compound  space group  system  method  remark  result  lab value
Pd2ZrSi2  I4/mmm  -  DFT-LDA  without LO-TO splitting  highest zone-center phonon 540 cm-1  -
zinc blende ZnSe  -  biaxially strained by +1% in the (111) plane  DFT (PBE)  -  lowest optical phonon at the zone centre (negative if imaginary) 188.3 cm⁻¹  -
ordered Mg2Si0.5Ge0.5  P4/mmm  -  PET-OMAD-S (machine-learned potential)  -  shear modulus (Hill average) 38.74 GPa; Young's modulus (Hill average) 92.67 GPa; highest zone-centre vibration of the computed cell 315.0 cm⁻¹; energy of mixing from Mg2Si and Mg2Ge in the Fm-3m structure 0.452 meV/atom; Poisson's ratio (Hill average) 0.196; longitudinal speed of sound in a polycrystal 6.303 km/s  -
L12 LaPd3  Pm-3m  -  DFT-LDA  -  elastic constant C44 61.70 GPa; Poisson's ratio (Hill average) 0.330; longitudinal speed of sound in a polycrystal 4.468 km/s; transverse speed of sound in a polycrystal 2.250 km/s; elastic Debye temperature 289.7 K  -
ordered CdS0.5Se0.5  P3m1  -  DFT (PBEsol)  -  shear modulus (Hill average) 15.92 GPa; Young's modulus (Hill average) 43.65 GPa; elastic constant C11 79.01 GPa; elastic constant C12 48.16 GPa; elastic constant C13 41.31 GPa  -
YSi2  R-3m  -  r2SCAN meta-GGA  -  density of states within about 0.2 eV of the Fermi level 0.418 states/eV per atom; mean Fermi velocity 5.773 10⁵ m/s; Drude plasma energy (mean over directions) 4.399 eV; Drude plasma energy (along c) 3.197 eV; resistivity times mean free path, ρλ (mean over directions) 15.97 10⁻¹⁶ Ω m²; resistivity times mean free path, ρλ (in the basal plane) 13.29 10⁻¹⁶ Ω m²  -
BiMgIn  P4/nmm  -  DFT (PBEsol)  -  elastic constant C44 2.65 GPa; Poisson's ratio (Hill average) 0.386  -
LaSF  P4/nmm  -  DFT (PBEsol)  -  lattice constant a 4.001 Å; lattice constant c 6.898 Å; density 5.712 g/cm³; mean distance to the nearest neighbour 2.668 Å; shortest distance from F to its first shell of neighbours 2.555 Å; longest distance from F to its first shell of neighbours 3.135 Å  a = 4.042 Å (powder X-ray diffraction), density 5.54 g/cm³ (tetragonal PbFCl type, X-ray density)
SrSe  Fm-3m  using the CaSe cell parameters  WC  -  hole mass (harmonic mean over directions) 0.361 m_e  -
beta-Tl  -  -  DFT (PBE)  -  volume 31.5 Å³/atom  volume 29.25 Å³/atom (diffraction)
InCuPt2  P4/mmm  -  MACE-MPA-0 (machine-learned potential)  without LO-TO splitting  highest zone-center phonon 177 cm-1  -
TaWN2  P3m1  -  r2SCAN+rVV10+SOC  -  volume 12.3 Å³/atom  -